Computed values

## NaAuI3 in C2/m, (010) surface, 8.1 Å film
rVV10 results
calculated lowest direct band-gap energy E_dir: 1.052 eV

## Mn₂Fe₃Co₂ in No. 12
HSE06 results
magnetic moment: 2.8 μB/atom

## Zr₄Ta₃Nb₄VN₄ in No. 107
r²SCAN results
cell volume per atom: 15 Å3/atom

## YHf₂Zr₃N₆ in No. 12
HSE06 results
calculated band gap: 0.0 eV

## CaNi₂Ga₂ in No. 139
r²SCAN results
average DOS within approximately ±0.4 eV of the Fermi level: 0.577 states/eV per atom

## ZrPtSe₂Te₂ in No. 164, Se_Te[0], 24-atom cell, from the pure elements
LDA results
remark: doubtful: it includes the strain energy of another functional's geometry
E_f: 0.0 eV

## Bi₂SbGaTe₆, S_Te (site 5 of 6) in a sheet, 1 in 12
optPBE-vdW results
remark: doubtful: the cells may differ in a second way, such as a distortion that only some of them made, so their differences needn't come from the stated change
calculated largest gap near EF: 0.390 eV

## Rb₂TiCl₄Br₂ (100) in No. 139, 3.6 Å film
r2SCAN+D3(BJ)-ATM results
VBM depth below vacuum: 6.9 eV

## MgCe₂Cu₂ in No. 127, Ag_Mg, 1 in 6
PBEsol results
remark: doubtful
M_tot per cell: 3.984 μB

## In₄PAsSb₂ (112̄0) in No. 156, 4.4 Å film
HISS+SOC results
VBM depth below vacuum: 5.7 eV

## Cd5S2Se3 in I-4m2, (100) surface, 6.3 Å film
PET-OMAD-S+D3(BJ) (machine-learned potential) results
surface energy: 0.6 J/m^2

## AgAlS2 in R-3m
r²SCAN results
cell volume per atom: 20 Å3/atom
lab value: AgAlS2 (P3m1): volume = 18.14 Å³/atom (diffraction)